Simulation summary

Cu$_{2}$GeS$_{2}$Te in Cm / r²SCAN+D3(BJ) / cell volume per atom 20.5 Å^3/atom
Sc6AlFeO2 in Fm-3m / DFT (PBEsol) / cell volume per atom 16.1 Å^3/atom
ordered Mg$_{2.5}$Cd$_{0.5}$Zn$_{2}$Sn in I4/mmm, +0.8% biaxial strain parallel to (001) / r²SCAN+D3(BJ) / cell volume per atom 19.1 Å^3/atom
Pb$_{3}$Si$_{2}$C$_{3}$ in Fmm2 / PET-MAD-S 1.6 (machine-learned potential) / cell volume per atom 20.1 Å^3/atom
elemental ruthenium, under uniaxial strain of +1% in the [1$\bar{1}$00] direction / PET-MAD-S 1.6 (machine-learned potential) / cell volume per atom 13.6 Å^3/atom; vs experiment: unstrained Ru (P63/mmc): volume 13.55 Å³/atom (diffraction)
CsAg$_{2}$Cl$_{2}$I in P2$_{1}$/m / r²SCAN+SOC / cell volume per atom 33.2 Å^3/atom
zirconium orthogermanate in I4$_{1}$/amd / DFT (r2SCAN) / cell volume per atom 11.8 Å^3/atom; vs experiment: ZrGeO4 (I41/a): volume 10.41 Å³/atom (diffraction)
ScPdGaAl$_{4}$ in P4/mmm / DFT (r2SCAN) / cell volume per atom 17.0 Å^3/atom
TlHF2 in R-3m, +1% uniaxial strain along [0001] / vdW-DF3-opt2 / cell volume per atom 19.5 Å^3/atom
ordered Hg$_{0.5}$Zn$_{0.5}$Se in P3m1 / Stillinger-Weber (force field) / cell volume per atom 25.3 Å^3/atom
zinc telluride, -1% biaxial strain parallel to (001) / PET-MAD-S 1.6 (machine-learned potential) / cell volume per atom 28.3 Å^3/atom; vs experiment: unstrained ZnTe (F-43m): volume 28.22 Å³/atom (diffraction)
Rb$_{2}$LiAlF$_{6}$ in P$\bar{3}$m1, -2% biaxial strain parallel to (11$\bar{2}$0) / hybrid DFT (HSE06) / cell volume per atom 14.8 Å^3/atom
B$_{4}$PAsSb$_{2}$ in Amm2, -1.5% biaxial strain parallel to (010) / PET-MAD-S 1.6+D3(BJ) (machine-learned potential) / cell volume per atom 14.6 Å^3/atom
Ta$_{2}$VC$_{3}$ in P4/nmm / DFT (PBEsol) / cell volume per atom 10.3 Å^3/atom
SrCaMgP2 in Cmc21 / HISS / cell volume per atom 24.8 Å^3/atom
SrMg$_{2}$In$_{2}$ in I4/mmm / BEEF-vdW / cell volume per atom 29.7 Å^3/atom
Li$_{2}$TlRhO$_{4}$ in P2/m / optB88-vdW / cell volume per atom 11.0 Å^3/atom
Ga$_{5}$Al$_{2}$P$_{3}$Sb$_{4}$ in R3m, -1.5% biaxial strain parallel to (0001) / DFT (r2SCAN) / cell volume per atom 24.6 Å^3/atom
yttrium oxide fluoride in Pnma / PET-OMAD-S (machine-learned potential) / cell volume per atom 13.4 Å^3/atom; vs experiment: YOF (R-3m): volume 13.10 Å³/atom (diffraction)
ordered In$_{0.8}$Ga$_{0.2}$P$_{0.8}$Sb$_{0.2}$ in Imm2 / SOGGA / cell volume per atom 25.6 Å^3/atom
half-Heusler ZrPdGe in F-43m / PET-OMat-S (machine-learned potential) / cell volume per atom 19.6 Å^3/atom
ScCu$_{4}$Ga in F$\bar{4}$3m / hybrid DFT (HSE06) / cell volume per atom 14.0 Å^3/atom
ScLu$_{2}$AlO$_{6}$ in C2/m / SG4 / cell volume per atom 11.0 Å^3/atom
ordered In$_{0.2}$Ga$_{0.8}$P$_{0.4}$As$_{0.6}$ in R3m / GFN1-xTB (tight binding) / cell volume per atom 23.6 Å^3/atom